Calculated properties

HfTiN2F2 in Pm, H substituting for F (next to 2 Hf and 1 Ti), 1 in 8; DFT-PBEsol; calculated width of the largest electronic gap close to EF: 1.966 eV; calculated energy gap between occupied and unoccupied states: 1.966 eV
Ga5InP6 in P3m1, No. 156, point defect Cd_Ga (site 3 of 5), 1 out of 15; DFT (r2SCAN); calculated width of the largest electronic gap close to EF: 1.173 eV; calculated energy gap between occupied and unoccupied states: 0.000 eV
cristobalite-type boron arsenate in I-4, No. 82; HSE06@PBE; calculated width of the largest electronic gap close to EF: 6.340 eV; calculated energy gap between occupied and unoccupied states: 6.340 eV
Y2Sc5InN8 in Cmmm; DFT (LDA); calculated width of the largest electronic gap close to EF: 0.382 eV; calculated energy gap between occupied and unoccupied states: 0.382 eV
HCaOCl in P63mc, No. 186, point defect P_O, dopant: P, 25%; DFT (r2SCAN) (remark: doubtful: the moment doesn't fit the electron count, so bands are partly filled on this k-mesh); calculated width of the largest electronic gap close to EF: 0.924 eV; calculated energy gap between occupied and unoccupied states: 0.000 eV
HfZrO4 in P-4m2, neutral Zr vacancy, 24-atom cell; PBE0@PBE; calculated width of the largest electronic gap close to EF: 3.449 eV; calculated energy gap between occupied and unoccupied states: 2.265 eV; total magnetization of the cell: 4 Bohr magnetons; maximum local spin moment: 0.416 Bohr magnetons
TiO2-II in Pbcn, Ga substituting for Ti, 25% Ga; DFT (r2SCAN); calculated width of the largest electronic gap close to EF: 2.091 eV; calculated energy gap between occupied and unoccupied states: 0.443 eV; vs experiment: TiO2 (Pbcn): optical gap 3.18 eV (nanostructure, roughly, taken as an indirect gap, at an unstated temperature, by EELS and diffuse reflectance, on a nanocrystalline powder)
InGa2AlO6 in R3, neutral H interstitial, 40-atom cell; DFT-PBE; calculated width of the largest electronic gap close to EF: 2.301 eV; calculated energy gap between occupied and unoccupied states: 0.000 eV
cobalt aluminate spinel, point defect Mn_Co, 1 out of 4; hybrid DFT (HSE06); calculated width of the largest electronic gap close to EF: 4.756 eV; calculated energy gap between occupied and unoccupied states: 4.756 eV; total magnetization of the cell: 2 Bohr magnetons; maximum local spin moment: 4.495 Bohr magnetons; vs experiment: CoAl2O4 (Fd-3m): band gap 3.9 eV (powder, nanostructure, diffuse reflectance)
AlN in Fm-3m, C substituting for N, 6.25% C; PBE0+D3(BJ)-ATM; calculated width of the largest electronic gap close to EF: 5.275 eV; calculated energy gap between occupied and unoccupied states: 0.000 eV; maximum local spin moment: 0.256 Bohr magnetons; vs experiment: undoped AlN (hexagonal, P63mc): band gap 5.9 eV (293 K)
Ga2TeSe, neutral Se-on-Te antisite in a sheet, 36-atom cell; HSE06@PBE; calculated width of the largest electronic gap close to EF: 2.044 eV; calculated energy gap between occupied and unoccupied states: 2.044 eV
ordered CdSe0.5Te0.5 in R3m, No. 160; HSE06@PBE (remark: doubtful); calculated width of the largest electronic gap close to EF: 1.020 eV
Zn2MgO3 in P3m1, No. 156, point defect Fe_Zn (site 4 of 4), dopant: Fe, 25%; DFT (r2SCAN) (remark: doubtful: the moment doesn't fit the electron count, so bands are partly filled on this k-mesh); calculated width of the largest electronic gap close to EF: 0.714 eV; calculated energy gap between occupied and unoccupied states: 0.000 eV; vs experiment: Zn2MgO3 (alloy, P63mc): band gap 3.99 eV (film, optical transmission)
Ga4InAlAs6 in Cm, No. 8, point defect Ge_As (site 3 of 4), 1 out of 18; DFT (LDA); calculated width of the largest electronic gap close to EF: 0.332 eV; calculated energy gap between occupied and unoccupied states: 0.000 eV
ordered Al0.5Ga1.5O3 in Cm, No. 8, neutral point defect V_O (site 6 of 6), 30-atom host supercell; DFT-PBEsol; calculated width of the largest electronic gap close to EF: 2.159 eV; calculated energy gap between occupied and unoccupied states: 2.159 eV; vs experiment: Al0.5Ga1.5O3 (alloy, monoclinic beta, C2/m): band gap 5.15 eV (film, XPS energy loss onset)
CuPt-type In0.5Ga0.5As; hybrid DFT (HSE06); calculated width of the largest electronic gap close to EF: 0.619 eV; calculated energy gap between occupied and unoccupied states: 0.619 eV; vs experiment: In0.5Ga0.5As (alloy): band gap 0.8 eV (polycrystal, 100 K, direct, n = 5e16 to 2.5e18 cm-3, photoconductivity)